Ni₉Ge [No. 166] by r²SCAN → bulk modulus 215 GPa
Fe₂MnNi₃O₈ [No. 74] by r2SCAN+U → bulk modulus 191 GPa
Nb4P3 [I-43d] by r²SCAN → bulk modulus 192 GPa
Mg2Ta7V2Be32C26 [P4/mmm] by PBEsol → bulk modulus 221 GPa
scheelite-type YAsO4 [I41/a] by r²SCAN → bulk modulus 159 GPa [observed: bulk modulus = 149 GPa (powder, 295 K, synchrotron XRD in a diamond-anvil cell)]
K₃NaSeSCO₃ [No. 156] by r²SCAN → bulk modulus 22 GPa
CuCdO2 [C2/m] by r2SCAN+U → bulk modulus 127 GPa
In₂FeTe₄ [No. 8] by r²SCAN → bulk modulus 25 GPa
monoclinic thallium gallium selenide by r2SCAN+rVV10 → bulk modulus 33 GPa
Ga₇Ni₁₂GeAs₄ [No. 187] by r²SCAN → bulk modulus 148 GPa
ReTi₂B₃ [No. 62] by r²SCAN → bulk modulus 278 GPa
majindeite (Mo₃Mg₂O₈) by r2SCAN+U → bulk modulus 179 GPa